DFT results

crystal  space group  case  experiment  method  remark  result
wolframite-type gallium tantalate  P2/c  Ag at the Ta position (Ag_Ta), sublattice concentration 1/8  undoped GaTaO4 (P2/c): band gap = 4.61 eV (powder, diffuse reflectance)  HSE06 hybrid DFT  -  calculated maximum bandgap in the neighbourhood of the Fermi energy 2.998 eV; calculated energy gap between occupied and unoccupied states 2.102 eV
ScAlN2  Pmc21  neutral Al vacancy, 32-atom cell  -  HSE06 hybrid DFT  -  calculated maximum bandgap in the neighbourhood of the Fermi energy 1.413 eV; calculated energy gap between occupied and unoccupied states 1.407 eV; net μ_spin per cell 1 μ_B; largest atomic spin magnetic moment 0.279 μ_B
LaScP2  R-3m  (11-20) surface, 11.9 Å film  -  HSE03  doubtful: it includes the strain energy of another functional's geometry  surface energy γ 1.32 J m-2
MgZnSn3O8  Cm  neutral Zn on the Sn site (Zn_Sn) (site 2 of 2), periodic cell with 26 atoms  -  r2SCAN meta-GGA  -  calculated maximum bandgap in the neighbourhood of the Fermi energy 2.181 eV; calculated energy gap between occupied and unoccupied states 0.067 eV